DFT (PBE) run on HoPO4 (I41/amd) (remark: without LO-TO splitting) finished: top zone-centre optical mode = 1014 cm^-1; vs expt.: highest zone-centre phonon = 1055 cm⁻¹ (295 K, micro-Raman)
rev-vdW-DF2 run on scheelite CaWO₄ (remark: without LO-TO splitting) finished: top zone-centre optical mode = 899 cm^-1; vs expt.: highest zone-centre phonon = 912 cm⁻¹ (scheelite, quoted from earlier observation)
PET-OMAD, harmonic, on a structure that the potential relaxed and DFT didn't run on B1 RbBr (remark: without LO-TO splitting) finished: top zone-centre optical mode = 84 cm^-1; vs expt.: RbBr (Fm-3m): highest zone-centre phonon = 88 cm⁻¹ (film, far-infrared transmission)
RPBE run on inverse spinel MgFe₂O₄ (Imma) (remark: without LO-TO splitting) finished: top zone-centre optical mode = 590 cm^-1
vdW-DF-cx run on hcp Zn (remark: without LO-TO splitting) finished: top zone-centre optical mode = 144 cm^-1; vs expt.: highest zone-centre phonon = 4.57 THz (hcp, 80 K, Γ3+ mode)
BLYP run on rock-salt RbI (Fm-3m) (remark: without LO-TO splitting) finished: top zone-centre optical mode = 58 cm^-1; vs expt.: RbI (Fm-3m): highest zone-centre phonon = 76 cm⁻¹ (film, far-infrared transmission)
DFT (PBE) run on α-CaF₂ (remark: without LO-TO splitting) finished: top zone-centre optical mode = 306 cm^-1; vs expt.: highest zone-centre phonon = 320 cm⁻¹ (fluorite, Raman spectroscopy)
r²SCAN+rVV10, harmonic run on rock-salt SnTe (remark: negative for an imaginary frequency, though its stability isn't settled; without LO-TO splitting) finished: top zone-centre optical mode = -30 cm^-1; vs expt.: zone-centre TO phonon = 25.8 cm⁻¹ (rock salt, 4 K)